Calculated properties

GGA-PBEsol gives Ca6Cu2AuBi3 [Immm, orthorhombic] a bulk modulus of 44 GPa.
r²SCAN gives ScGaAl [P-6m2, hexagonal] a volume of 17.7 Å³ per atom.
r²SCAN gives Ga4N2AsSb [P3m1, trigonal] a formation energy of -0.12 eV per atom.
BLYP gives CaAl2La [Fm-3m] an elastic constant C44 of 36.81 GPa, a Poisson's ratio (Hill average) of 0.244, a longitudinal speed of sound in a polycrystal of 4.515 km/s, a transverse speed of sound in a polycrystal of 2.628 km/s and an elastic Debye temperature of 285.6 K.
N12 gives diamond (C) a volume of 5.5 Å³ per atom. Measurements on it find a volume of 5.67 Å³/atom (313 K, diffraction).
LDA gives InAl5N6 [P31m, trigonal] a volume of 10.9 Å³ per atom.
r²SCAN predicts that TaNbMo3 [R3m] has a lattice constant a of 4.517 Å, a lattice constant c of 14.01 Å, a density of 11.30 g/cm³ and a mean distance to the nearest neighbour of 2.742 Å.
GGA-PBEsol gives GaAl2B2P5 [R3m] a formation energy of -0.24 eV per atom.